First-principles data

crystal & space group & case & expt. & theory & remark & result \\
\hline
low-pressure Mg3BN3 & - & -2% equibiaxial strain in (0001) & - & HSE06 & - & computed direct band gap 2.842 eV; elastic strain energy 7.706 meV atom⁻¹; mean in-plane stress (negative in compression) -5.077 GPa \\
AlNb2B6 & P6/mmm & - & - & BEEF-vdW & - & density of states N(E) averaged over approximately E_F ± 0.2 eV 0.255 states/eV per atom \\
NaCaScF6 & P3 & - & - & TASK & doubtful & CBM effective mass 6.18 m_0 \\
HfTiSi & P4/nmm & - & - & WC & - & average volume per atom 16.8 Å³ per atom \\
Cu2 Hg1 S1 Se2 Si1 Te1 & #8 & - & - & PET-OMat-S (machine-learned potential) & - & average volume per atom 23.5 Å³ per atom \\
Hf1 S6 Sn1 Zr1 & #8 & +2% equibiaxial strain in (001) & - & vdW-DF3-opt1 & - & average volume per atom 23.0 Å³ per atom \\
Ba2 Mn1 O6 Te1 & #225 & - & ordered moment 4.34 μB (for Mn, 2.1 K, neutron powder diffraction) & HSE06 & not the ground state & largest atomic spin magnetic moment 4.438 μB \\
chalcopyrite MgSiP2 & I-42d & +2.25% shear strain between [100] and [001] & unstrained MgSiP2 (I-42d): electronic permittivity 7.622 (single crystal, along c, ellipsometry) & r2SCAN & - & frequency of the lowest Γ-point optical mode (negative values denote imaginary frequencies) 132.5 1/cm; mean high-frequency relative permittivity 7.725; polarization-averaged long-wavelength refractive index 2.779 \\